Q: What does r²SCAN give for CaAl2ThO6 (Pmc21)?
A: The E_form is -3.55 eV atom⁻¹.

Task: estimate the r²SCAN+rVV10 result for a neutral vacant germanium site in Ga2Ge2AsTe (R3m).
Answer: total magnetic moment change ΔM upon vacancy formation 0.00 μB

Task: estimate the r²SCAN result for interstitial He in Pt5Cd2AlSi7 (Cmm2).
Answer: interstitial helium binding energy -1.04 eV, relaxation volume Ω_rel of an interstitial helium atom 3.3 Å^3 and net spin moment change of the simulation cell after inserting one helium atom 0.00 μB

Task: estimate the HSE result for Lu2MoO6 (C2/c).
Answer: theoretical electronic band gap 3.19 eV

Q: What does HSE give for ordered SnSe0.75S1.25 (P3m1)?
A: The theoretical electronic band gap is 1.73 eV.
Measurements on SnSe0.75S1.25 (alloy, P-3m1) find an optical gap of 1.71 eV (300 K, piezoreflectance).

Q: What does r²SCAN+rVV10 give for Os2TaAl (Fm-3m)?
A: The density is 16.61 g/cc, the energy above the lowest-energy combination of other phases is -187 meV atom⁻¹, the cohesive energy Ec is 7.95 eV atom⁻¹ and the DOS(EF) is 0.03 per eV per atom.

Task: estimate the r²SCAN result for CsRu2Si2 (I4/mmm).
Answer: E_form -0.26 eV atom⁻¹

Task: estimate the r²SCAN result for Ni12Pd4B (Cmcm).
Answer: E_form 0.00 eV atom⁻¹